First-principles data

r2SCAN predicts that ScYGe₂O₇ [C2, monoclinic] (remark: without LO-TO splitting) has a top zone-centre optical mode of 914 1/cm.
PBEsol predicts that Cu₅Ge [R32, rhombohedral] (biaxially strained by +2.4% in the (0001) plane, cell otherwise fixed) (remark: without LO-TO splitting) has a top zone-centre optical mode of 231 1/cm.
HSE06 gives BaMgSiSn₂ [I-4m2, tetragonal] (lattice parameters set to BaMgGaSn₂ values) (remark: without LO-TO splitting) a top zone-centre optical mode of 229 1/cm.
LDA gives YLa₃O [Pm-3m, cubic] (at 0.5 GPa) (remark: without LO-TO splitting) a top zone-centre optical mode of 315 1/cm.
rVV10 gives α-krypton difluoride [I4/mmm, tetragonal] (remark: without LO-TO splitting) a top zone-centre optical mode of 470 1/cm.
PBEsol gives GaAlY₆N₂ [Fm-3m, cubic] (sheared by +6.75% between the [110] and [001] axes) (remark: without LO-TO splitting) a top zone-centre optical mode of 444 1/cm.
PBEsol predicts that Ga₃InN₂As₂ [R3m, rhombohedral] (remark: without LO-TO splitting) has a top zone-centre optical mode of 554 1/cm.
PBEsol predicts that zinc sulfide [P6₃mc, hexagonal] (at 10 GPa) (remark: without LO-TO splitting) has a top zone-centre optical mode of 387 1/cm. In experiments on ZnS (F-43m) at ambient pressure, the highest zone-centre phonon is 278 cm⁻¹ (at 16 K, by Raman scattering).
HSE06 predicts that BiSnInAu₃ [R3, rhombohedral] (remark: without LO-TO splitting) has a top zone-centre optical mode of 150 1/cm.
HSE03+SOC gives LuFrO₂ [P6₃/mmc, hexagonal] (remark: without LO-TO splitting) a top zone-centre optical mode of 473 1/cm.
rVV10 predicts that CuSnS3 [R-3] (-0.75% uniaxial strain along [0001]) (remark: without LO-TO splitting) has a top zone-centre optical mode of 321 1/cm.
PBEsol gives GaIn₃S₃Se₃ [R3, rhombohedral] (biaxially strained by -3% in the (0001) plane, cell otherwise fixed) (remark: without LO-TO splitting) a top zone-centre optical mode of 319 1/cm.